First-principles data

Al₂BiAs (I4̄2d, #122); r²SCAN+rVV10; a-axis lattice thermal conductivity at 300 K (r2SCAN, phonon BTE) 20.30 W/(m K); κL along b at 300 K (r2SCAN, phonon BTE) 20.30 W/(m K); κL along c at 300 K (r2SCAN-BTE) 17.16 W/(m K); cutoff MFP giving half of the total lattice thermal conductivity at 300 K by the BTE with the r2SCAN meta-GGA 356.3 nm; r2SCAN-BTE orientationally averaged lattice thermal conductivity at 300 K in the isotopically pure limit 19.25 W/(m K); four-phonon (4ph) share of scattering among the phonons responsible for heat transport at 300 K from the Peierls–Boltzmann equation in r2SCAN 10.7 %
Li₂MgSnS₄ (I4̄, #82); r2SCAN; formation energy -1.22 eV per atom
BaInSb (Pnma, #62), (210) face; r²SCAN+rVV10; WF 3.28 eV
double perovskite barium manganese tungstate; r2SCAN; mean atomic volume 13.8 Å^3/atom
NaErTi₂O₆ (Pmc2₁, #26); r²SCAN+rVV10; theoretical density 5.86 g/cm³; energy relative to the most stable decomposition products -41 meV/atom
magnesium selenide (P6₃mc, #186), temperature: 300; Boltzmann equation in PET-MAD, on a structure that the potential relaxed and DFT didn't; off-diagonal fraction κOD/κL at 300 K (phonon Boltzmann transport, MLFF) 0.19 %; 4ph share of the total scattering rate of heat-carrying phonons at 300 K (phonon BTE with an ML potential) 20.3 %; phonon mean free path at 50% cumulative lattice thermal conductivity at 300 K (BTE, machine-learning potential) 76.5 nm; a-axis lattice thermal conductivity at 300 K (BTE, machine-learned potential) 21.78 W/(m K); lattice thermal conductivity along the b axis at 300 K from the Boltzmann transport equation with a machine-learning potential 21.78 W/(m K); lattice thermal conductivity κL in the c direction at 300 K from the phonon BTE with a machine learning interatomic potential 23.95 W/(m K)
ZrTi₂O₆ (P1, #1); r2SCAN; mean atomic volume 10.9 Å^3/atom
AuCrS2 (R-3m); r2SCAN; net magnetization 0.00 μB/atom
ZrGeTe (P4/nmm); rev-vdW-DF2; mean atomic volume 21.7 Å^3/atom; vs experiment: volume 21.42 Å³/atom (diffraction)
Mg₂In₇ (C2/m, #12), (113̄) face; r2SCAN; WF 3.84 eV
PbCu₂O₂ (C2/c, #15), temperature: 300, mass of: Cu, mass: 197.0; Boltzmann equation in r²SCAN, with Cu's mass set to 197; off-diagonal share of the phonon thermal conductivity at 300 K from r2SCAN Boltzmann transport with one atomic species assigned a different mass 5.32 %; Γ_4ph/Γ_total of heat-carrying phonons at 300 K (r2SCAN, BTE, mass of one element changed) 23.1 %; phonon MFP at 50% κL accumulation at 300 K from the r2SCAN BTE with the atomic mass of one element modified 11.9 nm; κph,a (300 K, r2SCAN BTE, modified mass for one atomic species) 2.96 W/(m K); r2SCAN lattice thermal conductivity κ_lat in the b direction at 300 K from the Boltzmann transport equation with one element's mass altered 2.08 W/(m K); κph ∥ c (300 K, phonon BTE, DFT-r2SCAN, modified mass for one element) 2.88 W/(m K)
BiGaTeO₆ (P312, #149); HSE06; theoretical bandgap 3.58 eV; vs experiment: band gap 3.49 eV (298 K, UV-vis diffuse reflectance)
Mn₅O₈ (C2/m, #12); r²SCAN+rVV10; net magnetization 0.00 μB/atom
Rb₃FeO₃ (C2/m, #12); r2SCAN; formation energy -1.57 eV per atom
Lu2MgS4 (Pnma); r2SCAN; a-axis lattice thermal conductivity at 300 K (r2SCAN, phonon BTE) 2.91 W/(m K); κL along b at 300 K (r2SCAN, phonon BTE) 4.56 W/(m K); κL along c at 300 K (r2SCAN-BTE) 4.02 W/(m K); cutoff MFP giving half of the total lattice thermal conductivity at 300 K by the BTE with the r2SCAN meta-GGA 94.7 nm; r2SCAN-BTE orientationally averaged lattice thermal conductivity at 300 K in the isotopically pure limit 3.85 W/(m K); four-phonon (4ph) share of scattering among the phonons responsible for heat transport at 300 K from the Peierls–Boltzmann equation in r2SCAN 5.5 %
bismuth disulfide (C2/m, #12), temperature: 600, bands: hse06, doping: 19; Boltzmann transport at a constant relaxation time (r²SCAN's bands fitted to HSE06's, with spin-orbit coupling); p-type Seebeck coefficient S (10¹⁹ cm⁻³, 600 K, CRTA) 444 uV/K; hole conductivity effective mass at 600 K and a carrier concentration of 10¹⁹ cm⁻³ 0.49 m₀; Nv*K* for 10¹⁹ holes/cm³ at T = 600 K 5.8; (S²σ)_max for hole doping (CRTA, τ = 10 fs, T = 600 K) 47.0 μW/(cm K²); (S²σ)_max for hole doping along the highest-PF axis (CRTA, τ = 10 fs, T = 600 K) 72.2 μW/(cm K²); p-type power factor anisotropy at 600 K (best-axis peak over worst-axis value at the same doping) 5.0
Mn₆Ga₂C (Fm3̄m, #225); r²SCAN, Reuss's bound at 300 K; bulk modulus (Reuss bound) at 300 K calculated with r²SCAN 95.2 GPa
VB₂O₄ (P2₁/c, #14); r²SCAN+U+rVV10; shear elastic modulus 121 GPa; elastic modulus (E) 300 GPa
Ca3MoO6 (P21/c), (10-1) surface; r2SCAN; E_surf 1.03 J/m²
SrRuO₄ (P2/c, #13); HSE06; theoretical bandgap 2.07 eV
Ho₄NiGa₁₂ (Im3̄m, #229); r2SCAN; intermediate-to-maximum principal plasma frequency ratio 1; integrated solar absorptance A_sol of an optically flat surface 32 %; daylight transmittance at a film thickness of 10 nm 13 %; plasmonic quality factor −ε1/ε2 at 300 nm 0.53; R(300 nm) 56 %; reflectivity difference ΔR between polarisations at λ = 300 nm 0 points
BiCoO(AsO₄) (P1̄, #2); r²SCAN+U; shear elastic modulus 32 GPa; elastic modulus (E) 83 GPa
SrRh₂O₄ (Pnma, #62); Boltzmann equation in the hybrid HSE06; relative weight of the Wigner coherence term in κ_lat at 300 K (BTE with the HSE06 hybrid functional) 1.27 %; lattice thermal conductivity anisotropy ratio κ_max/κ_min at 300 K (BTE, HSE06) 3.56; smallest principal value of the HSE06 BTE lattice thermal conductivity tensor at 300 K 14.10 W/(m K); mode-averaged relative phonon linewidth ⟨Γ/ω⟩ (HSE06 + BTE, 300 K) 0.61 %; HSE06 lattice thermal conductivity κ_lat at 300 K, averaged over x, y and z 26.4 W/(m K)
BaTe3O8 (C2/c); HSE06; net magnetization 0.00 μB/atom
arsenic(V) sulfide (R3c, #161); HSE06, on the structure from r²SCAN, of the electrons alone, at long wavelengths; HSE06 birefringence 0.025; HSE06 refractive index 1.948; vs experiment: As4S10 (amorphous): refractive index 2.2 (at 633 nm)
y-YDS; r2SCAN; net magnetization 0.00 μB/atom
tricesium monoxide (P6₃/mcm, #193); rev-vdW-DF2; net magnetization 0.00 μB/atom
CuCd2(PO4)2 (P-1); r²SCAN+U; theoretical density 4.84 g/cm³; energy relative to the most stable decomposition products -16 meV/atom
Cu5Ge2 (Cmcm); r2SCAN; formation energy 0.07 eV per atom
Y2Te3 (Fddd); r²SCAN+D4; shear elastic modulus 23 GPa; elastic modulus (E) 56 GPa
zirconium vanadate (Pa3̄, #205); HSE06; theoretical minimum vertical gap between the valence and conduction bands 4.18 eV; theoretical density 2.88 g/cm³; energy relative to the most stable decomposition products -75 meV/atom; vs experiment: optical gap 2.05 eV (ceramic, 298 K, UV-vis absorption), density 3.0223 g/cm³ (cubic, ceramic, 300 K, XRD Rietveld refinement)
GdCrF₆ (R3̄, #148); r²SCAN+U; net magnetization 0.50 μB/atom